Calculations on BaMgYTaO6 [F-43m] with HSE06+BSE yield a RI at 589 nm (incl. excitons) of 2.294.
Calculations on BiPb4SbBr2 [P2/m, monoclinic] with r2SCAN meta-GGA yield a calculated VBM–CBM gap of 0.00 eV.
With PET-MAD-S 1.6 (machine-learned potential), we obtain for Sn6AuCu3 [R-3m, rhombohedral] (under uniaxial strain of -2% in the [0001] direction) an atomic volume of 21.6 Å3/atom.
With HSE06 hybrid DFT, we obtain for Fe3InCd2 [P4/mmm] (remark: doubtful: it includes the strain energy of another functional's geometry) an E_f of 0.25 eV atom⁻¹.
Experimentally, InAs0.5Sb0.5 (alloy, zinc blende, F-43m) has a band gap of 0.11 eV (film, 5 K, magneto-infrared transmission). Calculations on ordered InAs0.5Sb0.5 [Cm, monoclinic] with HSE12s yield a calculated VBM–CBM gap of 0.00 eV.
With r2SCAN+D3(BJ), we obtain for C2H7N3O2 [P-1] (at 1 GPa) an effective mass of electrons of 3.00 mₑ.
With rev-vdW-DF2, we obtain for In4SSe3Te2 [R3m] an E_f of -0.40 eV atom⁻¹.
With DFT (PBEsol), we obtain for AlAu6La2 [P-3m1, trigonal] (under uniaxial strain of -0.8% in the [0001] direction) an atomic volume of 20.9 Å3/atom.